Crystal; Space group; Case; lab value; Method; Remark; Average volume per atom [A^3/atom]
Ba2Bi2O2Te3; C2/m; -; -; DFT (r2SCAN); -; 30.8
Rb2TaNbO6; R3m; -; -; DFT (PBEsol); -; 13.2
SrGa2B2N; I4/mmm; at 5 GPa; -; rev-vdW-DF2; -; 12.9
titanium nitride; -; +0.5% biaxial strain in the (001) plane; unstrained TiN (Fm-3m): volume = 9.51 Å³/atom (diffraction); MEAM (force field); -; 9.6
rhombohedral CaMgAsCl; R-3m; -; -; SCAN+rVV10; -; 24.3
trigonal GaBNSb; P3m1; -; -; DFT (PBEsol); -; 14.9
rhombohedral Na2SnGeBr6; R3; -; -; hybrid DFT (HSE06); doubtful: the cell's symmetry or starting geometry may have kept it from a lower structure; 31.6
monoclinic CaAs3; C2/m; -; CaAs3 (P-1): volume = 22.86 Å³/atom (diffraction); hybrid DFT (HSE06); -; 23.3
monoclinic MgZnPbSnS4; P2/m; -; -; MACE-MPA-0 (machine-learned potential); -; 21.5
orthorhombic Nb4Au; Fmmm; -; -; r2SCAN+SOC; -; 17.7
rhombohedral Cd2Zn3Al; R-3m; -; -; vdW-DF-cx; -; 17.6
cubic MgYScIn; F-43m; -; -; SG4; -; 23.8
SnSi5; Imm2; -3% uniaxial strain along [001]; -; DFT (LDA); -; 21.6
Hg3As2I2; C2/m; at 1 GPa; -; MACE-MPA-0+D3(BJ) (machine-learned potential); -; 29.6
L10 CoPd; -; -; -; EAM (force field); -; 13.2
tetragonal BaAlGeF; P4/nmm; -; -; DFT (PBEsol); -; 21.5